DFT results

We ran r2SCAN on Al2 As1 B2 P3 in P3m1 and found that its cell parameter a is 3.547 Å, its lattice parameter c is 12.10 Å, its ρ is 3.067 g/cm³ and its average nearest-neighbor distance is 2.127 Å. We ran r2SCAN on Nb1 O4 Zr1 in R-3m and found that its cell parameter a is 3.565 Å, its lattice parameter c is 17.39 Å, its ρ is 6.456 g/cm³, its average nearest-neighbor distance is 2.161 Å, its shortest center-to-vertex distance in the O coordination polyhedron is 2.147 Å and its maximum distance from O to its first-shell neighbors is 2.530 Å. We ran HSE06 on Be1 Cd5 Te6 in P3m1 and found that its cell parameter a is 4.524 Å, its lattice parameter c is 22.51 Å, its ρ is 5.564 g/cm³ and its average nearest-neighbor distance is 2.743 Å. When Al1 Ge1 O5 Y1 in Pbam ((010) in-plane biaxial strain of +1.5%) is calculated with r2SCAN, the cell parameter a is 7.356 Å, the unit cell dimension b is 8.253 Å, the lattice parameter c is 5.698 Å, the ρ is 5.156 g/cm³, the average nearest-neighbor distance is 1.897 Å and the shortest center-to-vertex distance in the Y coordination polyhedron is 2.255 Å. We ran HSE06 on Cu1 Ga1 S1 Te1 in Cc ((001) in-plane biaxial strain of +2%) and found that its cell parameter a is 8.236 Å, its unit cell dimension b is 8.239 Å, its lattice parameter c is 6.792 Å, its ρ is 5.221 g/cm³, its average nearest-neighbor distance is 2.405 Å and its shortest center-to-vertex distance in the Cu coordination polyhedron is 2.343 Å. We ran r2SCAN on Hg2Zn3Te5 in I-4m2 (+1.5% biaxial strain in the (001) plane) and found that its cell parameter a is 4.503 Å, its lattice parameter c is 31.14 Å, its ρ is 6.497 g/cm³, its average nearest-neighbor distance is 2.722 Å, its shortest center-to-vertex distance in the Te coordination polyhedron is 2.673 Å and its maximum distance from Te to its first-shell neighbors is 2.834 Å. We ran r2SCAN+D3(BJ) on C3H6N8 in P-1 (at 0.5 GPa) and found that its cell parameter a is 6.098 Å, its unit cell dimension b is 6.926 Å, its lattice parameter c is 7.851 Å, its ρ is 1.846 g/cm³, its average nearest-neighbor distance is 1.165 Å and its shortest center-to-vertex distance in the C coordination polyhedron is 1.306 Å. As measured, Fe2CoGe (F-43m) has a = 5.76 Å (polycrystal, 295 K, X-ray diffraction). When inverse Heusler Fe2CoGe is calculated with PBEsol, the cell parameter a is 5.632 Å, the ρ is 9.044 g/cm³, the average nearest-neighbor distance is 2.439 Å, the shortest center-to-vertex distance in the Co coordination polyhedron is 2.439 Å and the maximum distance from Co to its first-shell neighbors is 2.439 Å. When Co3Ag4Cu in P2/m is calculated with r2SCAN, the cell parameter a is 4.845 Å, the unit cell dimension b is 2.682 Å, the lattice parameter c is 8.937 Å, the ρ is 9.623 g/cm³, the average nearest-neighbor distance is 2.617 Å and the lattice angle β of the conventional cell is 93.28 °. In the lab, Al2 Ba1 O4 (P6322) shows a = 5.22, c = 8.78 Å (H2_8). In the lab, Al2 Ba1 O4 (P63) shows a density of 3.99 g/cm³. When Al2 Ba1 O4 in P6_322 is calculated with HSE06, the cell parameter a is 5.209 Å, the lattice parameter c is 8.888 Å, the ρ is 4.059 g/cm³, the average nearest-neighbor distance is 1.909 Å, the shortest center-to-vertex distance in the Al coordination polyhedron is 1.741 Å and the maximum distance from Al to its first-shell neighbors is 1.751 Å. We ran PBEsol on Au1 Cu3 La4 Rh2 in Cm ((001) in-plane biaxial strain of -1%) and found that its cell parameter a is 10.12 Å, its unit cell dimension b is 3.977 Å, its lattice parameter c is 11.39 Å, its ρ is 8.829 g/cm³, its average nearest-neighbor distance is 2.709 Å and its shortest center-to-vertex distance in the La coordination polyhedron is 2.789 Å. When Ag3 Cd2 Cu1 Ge2 S2 Te6 in P1 (P = 2 GPa) is calculated with HSE06, the cell parameter a is 7.389 Å, the unit cell dimension b is 7.437 Å, the lattice parameter c is 8.518 Å, the ρ is 5.931 g/cm³, the average nearest-neighbor distance is 2.466 Å and the shortest center-to-vertex distance in the Cd coordination polyhedron is 2.605 Å. We ran r2SCAN on Co1 Nb1 in Pmma and found that its cell parameter a is 4.350 Å, its unit cell dimension b is 2.726 Å, its lattice parameter c is 4.693 Å, its ρ is 9.061 g/cm³, its average nearest-neighbor distance is 2.587 Å and its shortest interatomic distance involving Co is 2.587 Å. We ran r2SCAN+rVV10 on Al1 Ga2 N2 P1 in P6_3mc ([1-100] axis strained uniaxially by -4.5%) and found that its cell parameter a is 3.283 Å, its lattice parameter c is 16.95 Å, its ρ is 4.595 g/cm³, its average nearest-neighbor distance is 1.976 Å, its shortest center-to-vertex distance in the Ga coordination polyhedron is 1.945 Å and its maximum distance from Ga to its first-shell neighbors is 2.032 Å. We ran HSE06 on Mg2 O5 Sc2 in P6_3/mmc ([1-100] axis strained uniaxially by -1.5%) and found that its cell parameter a is 3.324 Å, its lattice parameter c is 22.62 Å, its ρ is 3.313 g/cm³, its average nearest-neighbor distance is 1.990 Å, its shortest center-to-vertex distance in the Sc coordination polyhedron is 1.930 Å and its maximum distance from Sc to its first-shell neighbors is 2.190 Å. In experiments on VB (Cmcm), a = 3.062, b = 8.05, c = 2.973 Å (295 K, diffraction, on the paper's own axes) and the density is 5.6 g/cm³ (specific gravity). We ran r2SCAN on CrB-type VB and found that its cell parameter a is 3.033 Å, its unit cell dimension b is 8.011 Å, its lattice parameter c is 2.959 Å, its ρ is 5.703 g/cm³, its average nearest-neighbor distance is 2.007 Å and its shortest center-to-vertex distance in the B coordination polyhedron is 1.789 Å. In experiments on Cs2 F6 Ni1 (Fm-3m), a = 8.92 Å (cubic). We ran PBEsol on Cs2 F6 Ni1 in Fm-3m and found that its cell parameter a is 8.827 Å, its ρ is 4.235 g/cm³ and its average nearest-neighbor distance is 2.093 Å. We ran r2SCAN on Ta11 W1 in Cmmm ((001) in-plane biaxial strain of +1.5%) and found that its cell parameter a is 4.729 Å, its unit cell dimension b is 14.19 Å, its lattice parameter c is 6.483 Å, its ρ is 16.59 g/cm³, its average nearest-neighbor distance is 2.841 Å and its shortest center-to-vertex distance in the W coordination polyhedron is 2.817 Å. As measured, unstrained BiAlO3 (perovskite, R3c) has a density of 8.201 g/cm³ (from unit-cell volume). As measured, unstrained BiAlO3 (trigonal, R3c) has a = 5.375, c = 13.393 Å. When rhombohedral BiAlO3 in R3c (-0.5% biaxial strain in the (11-20) plane) is calculated with HSE06, the cell parameter a is 5.348 Å, the lattice parameter c is 13.29 Å, the ρ is 8.562 g/cm³, the average nearest-neighbor distance is 1.947 Å, the shortest center-to-vertex distance in the Bi coordination polyhedron is 2.270 Å and the maximum distance from Bi to its first-shell neighbors is 2.537 Å. We ran r2SCAN on HfTaV2O6 in R3 (at 10 GPa) and found that its cell parameter a is 5.073 Å, its lattice parameter c is 14.55 Å, its ρ is 8.559 g/cm³, its average nearest-neighbor distance is 2.021 Å, its shortest center-to-vertex distance in the V coordination polyhedron is 2.040 Å and its maximum distance from V to its first-shell neighbors is 2.105 Å. In the lab, Ca3Al2O6 (Pa-3) shows a density of 3.04 g/cm³ (293 K). We ran HSE06 on Ca3Al2O6 in I4/mmm and found that its cell parameter a is 3.653 Å, its lattice parameter c is 18.91 Å, its ρ is 3.555 g/cm³ and its average nearest-neighbor distance is 1.957 Å. We ran PBEsol on As1 Ge1 Ni1 Zr1 in P4/nmm and found that its cell parameter a is 3.715 Å, its lattice parameter c is 9.109 Å, its ρ is 7.859 g/cm³, its average nearest-neighbor distance is 2.537 Å, its shortest center-to-vertex distance in the Zr coordination polyhedron is 2.773 Å and its maximum distance from Zr to its first-shell neighbors is 3.010 Å. We ran HSE06 on Cd1 Pb2 S2 Se1 in Imm2 and found that its cell parameter a is 4.096 Å, its unit cell dimension b is 6.002 Å, its lattice parameter c is 12.44 Å, its ρ is 7.275 g/cm³, its average nearest-neighbor distance is 2.810 Å and its shortest center-to-vertex distance in the S coordination polyhedron is 2.702 Å. When Pd2 Pt1 Yb1 in P4/mmm is calculated with r2SCAN, the cell parameter a is 4.103 Å, the ρ is 14.27 g/cm³ and the maximum distance from Yb to its first-shell neighbors is 2.901 Å.